hexagonal HgS (mercury sulfide) (P63mc), uniaxial [11-20] strain of +1%
functional: SevenNet-l3i5 (machine-learned potential)
strain energy: 0.328 meV/atom
σ (uniaxial, tension positive): 0.391 GPa

rock-salt AgF (Fm-3m)
functional: DFT-PBE
average Fermi velocity: 2.112 10⁵ m/s

trigonal Sc5InN6 (P-3m1)
functional: DFT-PBEsol
remark: doubtful: the gap is so narrow that the bands may be inverted
electron effective mass m*: 0.33 m0

RuSi2 (Fm-3m)
functional: rVV10
cell volume per atom: 15.7 Å^3/atom

BN (P-6m2), +1% biaxial strain in the (0001) plane
functional: r2SCAN+rVV10
cell volume per atom: 8.9 Å^3/atom
lab value: unstrained BN (F-43m): volume = 5.91 Å³/atom (diffraction)

antifluorite potassium hexachloroplatinate (Fm-3m)
functional: DFT-PBE
unit-cell parameter a: 10.00 Å
ρ: 3.224 g/cm^3
mean distance to the closest neighbouring atom: 2.609 Å
lab value: a = 9.76 Å (K2PtCl6 type), density = 3.5 g/cm³ (cubic, 298 K)

trigonal TiTa (P3m1), at a pressure of 6 GPa
functional: PW91
DOS near EF (about ±0.2 eV): 1.397 states/eV per atom

rhombohedral ScBN2 (R-3m)
functional: DFT-PBEsol
lowest Γ-point phonon frequency excluding acoustic modes (imaginary reported as negative): -508.3 cm⁻¹

LaYHf2O7 (Imma), -0.5% biaxial strain in the (100) plane
functional: DFT-PBEsol
remark: doubtful
orientationally averaged effective hole mass (harmonic average): 0.750 m0

orthorhombic KAu2Br3 (Cmcm)
functional: DFT-PBE
ΔHf: -0.65 eV atom⁻¹

rhombohedral GeSi2N4 (R3m), at a pressure of 10 GPa
functional: DFT (LDA)
unit-cell parameter a: 5.492 Å
lattice parameter c: 13.53 Å
ρ: 5.211 g/cm^3
mean distance to the closest neighbouring atom: 1.815 Å
shortest Ge–X distance (X in the first shell): 1.819 Å
maximum first-shell bond length around germanium: 1.940 Å

tetragonal ScInN2 (I41/amd)
functional: PET-OMAD-S (machine-learned potential)
C44: 130.9 GPa
Hill-averaged Poisson ratio: 0.247
longitudinal sound speed in the polycrystalline material: 7.032 km/s
polycrystalline transverse sound velocity: 4.074 km/s
Debye temperature (elastic): 589.6 K

tetragonal HfTiO4 (hafnium titanate) (P-4m2)
functional: PBE0
theoretical lowest direct bandgap: 4.761 eV

LiYZn6P5 (I4mm)
functional: DFT-PBE
DOS near EF (about ±0.4 eV): 0.206 states/eV per atom

rhombohedral Ti3Mo2N5 (R-3m)
functional: SCAN
DOS near EF (about ±0.2 eV): 0.470 states/eV per atom

monoclinic HfTiS4 (Pc)
functional: GW (G0W0@PBE)
theoretical Eg: 1.29 eV